First-principles data

cubic Ca1 Ga3 [Pm-3m, cubic] by HSE06 hybrid DFT => formation enthalpy -0.26 eV per atom
tetragonal Co2 Ge1 P1 Sr1 [I4mm, tetragonal] by MACE-MPA-0 (machine-learned potential) => lowest q = 0 optical phonon frequency ν_opt (minus sign if imaginary) 110.0 cm-1
Ga2Al2N3P [Cmm2] by HSE06 hybrid DFT => calculated VBM–CBM gap 0.90 eV
tetragonal Ag4 Al2 Sc1 Ti1 [P4/mmm, tetragonal] by GGA-PBEsol => formation enthalpy -0.26 eV per atom
Bi2Te3-type indium sesquitelluride [R-3m, rhombohedral], +2.4% uniaxial strain along [0001] by r2SCAN-L => average DOS within approximately ±0.2 eV of the Fermi level 0.297 states/eV per atom
InGaTe [P3m1], +2% uniaxial strain along [0001], other dimensions held by PET-OMAD-S (machine-learned potential) => strain energy 1.584 meV per atom, σ_uniaxial (tensile > 0) 0.933 GPa
CuAgHgSiSeTe3 [P1] by HSE06 hybrid DFT => volume per atom 28.4 Å^3/atom
FeRh2In [R-3m], -1% biaxial strain in the (0001) plane by mBEEF (remark: not the ground state) => average DOS within approximately ±0.4 eV of the Fermi level 0.629 states/eV per atom, largest local magnetic moment (spin contribution) 3.480 Bohr magnetons
chalcopyrite zinc tin nitride, at 5 GPa by HSE06 hybrid DFT => calculated direct band gap 1.329 eV
monoclinic Br1 I1 In2 Te2 [Cm, monoclinic] by optPBE-vdW => formation enthalpy -0.61 eV per atom
In2SSe2 [Cm] by PET-OMAD-S (machine-learned potential) => Voigt–Reuss–Hill shear modulus 12.99 GPa, VRH Young's modulus 32.79 GPa, Hill-averaged Poisson ratio 0.262, longitudinal wave velocity of the polycrystalline aggregate 2.826 km/s, isotropic aggregate VS 1.605 km/s, Debye temperature from elastic wave velocities 175.7 K
orthorhombic Ag3 Al2 Ca1 [Cmmm, orthorhombic] by PET-OMAD-S (machine-learned potential) => lowest q = 0 optical phonon frequency ν_opt (minus sign if imaginary) 68.55 cm-1
tetragonal Ge1 Hg2 P4 Sn1 [I-4, tetragonal] by PET-MAD-S 1.6 (machine-learned potential) => volume per atom 23.9 Å^3/atom
tetragonal Al3 Pt1 Rh2 [P4/mmm, tetragonal] by LAK => formation enthalpy -1.05 eV per atom
Ca2NI [P63/mmc], at 1 GPa by HSE06 hybrid DFT => calculated direct band gap 3.544 eV
monoclinic B1 Ga4 N1 P4 [Cm, monoclinic] by PET-OMAD-S (machine-learned potential) => Voigt–Reuss–Hill shear modulus 63.00 GPa, VRH Young's modulus 157.0 GPa, Hill-averaged Poisson ratio 0.246, longitudinal wave velocity of the polycrystalline aggregate 6.529 km/s, isotropic aggregate VS 3.790 km/s, Debye temperature from elastic wave velocities 495.0 K
tetragonal Cu1 Sr2 [I4/mcm, tetragonal] by OFR2 (remark: doubtful: it includes the strain energy of another functional's geometry) => formation enthalpy 0.07 eV per atom
AuBr [C2/m], on the lattice of AuI by rVV10 => calculated direct band gap 0.908 eV
orthorhombic Au3 F2 S1 [Immm, orthorhombic], +2.4% uniaxial strain along [100] by r2SCAN+D3(BJ) => calculated VBM–CBM gap 0.00 eV
rhombohedral C1 Cs1 N1 O1 [R3m, rhombohedral] by LAK => electron effective mass 0.59 mₑ
K2SeI4 [I4/mmm] by r2SCAN+SOC => formation enthalpy -1.08 eV per atom
triclinic As1 Cd2 Sb3 Si1 Sn1 [P1, triclinic] by r2SCAN+rVV10 => electron effective mass 0.03 mₑ
orthorhombic C4 Hf1 Nb3 [Cmmm, orthorhombic] by r2SCAN-L => volume per atom 11.6 Å^3/atom
BeMn4Se2Te3 [Cm] by HSE06 hybrid DFT (remark: not the ground state) => formation enthalpy -0.77 eV per atom
orthorhombic Nb1 Si6 Ti1 V1 [Fmm2, orthorhombic] by HSE06 hybrid DFT => formation enthalpy -0.41 eV per atom
cubic Zn3 Zr1 [Pm-3m, cubic] by MACE-MPA-0 (machine-learned potential) => bulk elastic modulus 113 GPa
NiAs-type magnesium monoxide by HSE06 hybrid DFT => calculated direct band gap 6.183 eV [experiment: MgO (Fm-3m): band gap = 7.8 eV]
orthorhombic Al1 B1 In1 Sb3 [Pmn21, orthorhombic] by r2SCAN meta-GGA (remark: doubtful) => lattice thermal conductivity (κxx + κyy + κzz)/3 at 300 K 12.60 W/m·K, directionally averaged lattice thermal conductivity at 300 K without isotope scattering 12.77 W/m·K
B2 YZn by GGA-PBEsol => average DOS within approximately ±0.2 eV of the Fermi level 1.141 states/eV per atom, average vF 2.914 10⁵ m/s, Voigt–Reuss–Hill shear modulus 34.77 GPa, VRH Young's modulus 88.77 GPa, single-crystal elastic constant C11 95.75 GPa, single-crystal elastic constant C12 51.49 GPa [experiment: C11 = 94 GPa, C12 = 46.5 GPa (single crystal, single-crystal measurement)]
CsKBrI [R3m] by r2SCAN meta-GGA => unit cell dimension a 5.055 Å, c lattice constant 25.24 Å, crystallographic density Dx 3.378 g/cm^3, average distance from each atom to its closest neighbor 3.499 Å, smallest first-neighbour distance of bromine 3.404 Å, maximum first-shell bond length around bromine 3.640 Å
monoclinic calcium metavanadate [C2/m, monoclinic], +1% uniaxial strain along [001], other dimensions held by HSE06 hybrid DFT => calculated direct band gap 4.522 eV
rhombohedral Ti3 W4 [R3m, rhombohedral] by EAM (force field) => single-crystal elastic constant C44 80.81 GPa, Hill-averaged Poisson ratio 0.299, longitudinal wave velocity of the polycrystalline aggregate 5.112 km/s, isotropic aggregate VS 2.739 km/s, Debye temperature from elastic wave velocities 356.4 K